DFT results

Q: What does PBE give for KYTi<sub>2</sub>O<sub>6</sub> (P4/mmm)?
A: The mass density is 4.492 g cm⁻³, the average nearest-neighbor distance is 2.096 Å, the unit-cell parameter a is 3.901 Å, the lattice parameter c is 7.768 Å and the average distance from the Ti site to its 6 nearest neighbors is 1.958 Å.

Task: estimate the LDA result for rock-salt vanadium(III) nitride (Fm-3m).
Answer: density of states within about 0.2 eV of the Fermi energy 0.843 states/eV per atom and mean magnitude of the group velocity on the Fermi surface 4.344 10⁵ m/s

Q: What does PBE give for Ca2ZnO3 (Immm) (+3.6% biaxial strain in the (001) plane)?
A: The calculated E<sub>g</sub> (direct) is 2.348 eV.

Q: What does PBEsol give for Fe<sub>2</sub>PtPd (P4/mmm) ((001)-layered antiferromagnetic order)?
A: The density of states within about 0.4 eV of the Fermi energy is 0.956 states/eV per atom, the largest single-site spin moment (m<sub>max</sub>) is 2.872 μ_B and the total energy with respect to the ferromagnetically initialised solution is 29.43 meV per Fe atom.

Q: What does HSE06 give for cubic germanium(II) telluride?
A: The calculated E<sub>g</sub> (direct) is 0.507 eV.

Q: What does PBE0@PBE give for MgCdSnGeO6 (R3) (-3% biaxial strain in the (0001) plane)?
A: The calculated E<sub>g</sub> (direct) is 4.200 eV.

Task: estimate the PW91 result for delta′-niobium(III) nitride (P6<sub>3</sub>/mmc) (initial structure: NiAs type) (remark: doubtful: it includes the strain energy of another functional's geometry).
Answer: formation enthalpy -1.0 eV atom⁻¹
Experimentally, NbN (phase not stated) has a formation enthalpy of -235.1 kJ/mol (298 K).

Q: What does LDA give for Ca<sub>3</sub>Ga (Fm-3m) (under 4 GPa)?
A: The atomic volume is 25 Å³ per atom.

Q: What does PBEsol give for a 2D sheet of HfNbS<sub>4</sub> (biaxially strained in plane by -2%)?
A: The work function φ is 5.5 eV.

Task: estimate the PBE result for Sr3SSe2 (P-6m2) (on the lattice of Ca3SSe2).
Answer: Hill-averaged shear modulus G<sub>H</sub> 34.30 GPa, Young's modulus (Voigt–Reuss–Hill average) 90.31 GPa, elastic stiffness coefficient c<sub>11</sub> 110.8 GPa, elastic stiffness coefficient c<sub>12</sub> 65.99 GPa and elastic stiffness coefficient c<sub>13</sub> 62.50 GPa

Task: estimate the rigid-ion Morse (force field) result for ordered Mg<sub>0.4</sub>Zn<sub>0.6</sub>O (R3m) (under 1.5 GPa).
Answer: atomic volume 12 Å³ per atom

Task: estimate the PBEsol result for V<sub>2</sub>InC (P6<sub>3</sub>/mmc).
Answer: density of states within about 0.2 eV of the Fermi energy 0.616 states/eV per atom

Q: What does PBE give for IrAl<sub>5</sub>Cu (P-6m2) (remark: doubtful: the k-mesh, or the interpolation on it, may be too coarse)?
A: The atomic volume is 15 Å³ per atom.

Task: estimate the r2SCAN result for Hf2TiVO8 (Cm) (+1% biaxial strain in the (100) plane).
Answer: largest single-site spin moment (m<sub>max</sub>) 0.745 μ_B, strain energy per atom 2.128 meV per atom and mean in-plane stress σ<sub>∥</sub> (positive = tensile) 2.604 GPa

Task: estimate the PBE result for Ga2S3 (R-3c) (remark: without LO-TO splitting).
Answer: top zone-centre optical mode 346 cm-1
Experimentally, Ga2S3 (Cc) has a highest zone-centre phonon of 407 cm⁻¹ (powder, Raman scattering).

Q: What does LDA give for a 2D sheet of molybdenum(IV) telluride (uniaxial strain ε<sub>yy</sub> = +3%, y in-plane and ⊥ shortest lattice vector)?
A: The average nearest-neighbor distance is 2.689 Å, the thickness between the outermost atoms is 3.556 Å, the shortest Mo–X distance (X in the first shell) is 2.689 Å, the largest Mo–ligand distance in the first coordination shell is 2.710 Å and the in-plane lateral strain is -0.580 %.